First-principles data

Zr3Ga2 (space group P4/mbm, no. 127)
functional: r2SCAN
heat of formation: -0.62 eV/atom

Ca17MgGa18Se18S27 (space group P3m1, no. 156)
functional: HSE06
computed E_gap with SO coupling: 1.87 eV

BaMg10Al2 (space group Fmmm), (101) surface
functional: r2SCAN
surface energy per unit area: 0.75 J/m^2

beta-gallium oxyhydroxide
functional: HSE06+D3
V/N: 7.7 Å^3/atom
experiment: GaO(OH) (Pnma): volume = 8.21 Å³/atom (303 K, diffraction)

Zr3Te2S4 (space group C2/m)
functional: HSE06
computed smallest direct gap: 0.75 eV
computed E_gap with SO coupling: 0.41 eV
density ρ: 4.21 g/cm^3
E_hull (compound itself excluded from the hull): 6 meV per atom

Tb3Fe2Ni7 (space group R-3m)
functional: r2SCAN
modulus of rigidity (G): 61 GPa
Young's modulus E: 160 GPa

BiHgO2Cl (space group P21/m, no. 11)
functional: r2SCAN+rVV10
density ρ: 8.22 g/cm^3
E_hull (compound itself excluded from the hull): 36 meV per atom
cohesive energy per atom: 3.08 eV/atom

Ca2Au3As (space group Fmmm)
functional: r2SCAN
heat of formation: -0.84 eV/atom

Y2PdZn16 (space group R3m)
functional: r2SCAN
density ρ: 7.52 g/cm^3
E_hull (compound itself excluded from the hull): 0 meV per atom
cohesive energy per atom: 2.22 eV/atom
D(E_F): 0.33 per eV per atom

Hg6Si2O7 (space group C2/m, no. 12)
functional: r2SCAN
density ρ: 8.90 g/cm^3
E_hull (compound itself excluded from the hull): -37 meV per atom
cohesive energy per atom: 3.54 eV/atom
experiment: density = 9.11 g/cm³ (edgarbaileyite, calculated from cell data, X-ray cell)

Hf3FeCo8 (space group R3m, no. 160), dilute Cu dopant
functional: r2SCAN
dissolution energy of copper: -0.21 eV
ΔH_sol(Cu) at saturation: -0.12 eV
change in supercell volume due to one Cu atom: -0.3 Å3
change in heat of solution ΔH_sol on going from the elemental reference to saturation: 0.09 eV

Ag2HgSiSeS3 (space group Cm, no. 8)
functional: DD-r2SCANH with spin-orbit coupling
smallest vertical gap relative to the band gap E_g, both from DD-r2SCANH: 0.19 eV

CaBi2Te4 (space group R-3m)
functional: r2SCAN
absolute CBM offset between spin channels: 0.00 eV
CB to CB+1 separation ΔE at the CBM k-point: 0.22 eV
minimum VB1–VB2 splitting over states near the VBM: 0.71 eV
minimum eigenvalue of the hole effective-mass tensor: 0.21 m_0
largest principal effective mass of holes: 1.17 m_0
abs(E_v↑ − E_v↓): 0.00 eV

Rb2AlF5 (rubidium pentafluoroaluminate) (space group P4/mmm, no. 123)
functional: r2SCAN
density ρ: 3.37 g/cm^3
E_hull (compound itself excluded from the hull): -7 meV per atom
cohesive energy per atom: 4.70 eV/atom

LiSc2O3 (space group Cmmm)
functional: r2SCAN+rVV10
density ρ: 3.97 g/cm^3
E_hull (compound itself excluded from the hull): 17 meV per atom
cohesive energy per atom: 6.37 eV/atom
D(E_F): 0.21 per eV per atom

Ruddlesden-Popper strontium orthotitanate, Sb substituting for Ti
functional: the study of a defect (r2SCAN, against HSE06's band edges)
E_f(defect) at E_F = (E_V + E_C)/2 for the most favorable chemical potentials: -1.02 eV
defect formation energy at mid-gap on the lowest-energy site under the most favorable growth conditions: -1.02 eV